First-principles data

## Ga2O3 (P3121)
DFT (PBEsol) results
remark: without LO-TO splitting
highest phonon wavenumber at q = 0 (without LO–TO splitting): 799 cm⁻¹
experimental value: Ga2O3 (beta (monoclinic), C2/m): highest zone-centre phonon = 766.2 cm⁻¹ (single crystal, Raman spectroscopy)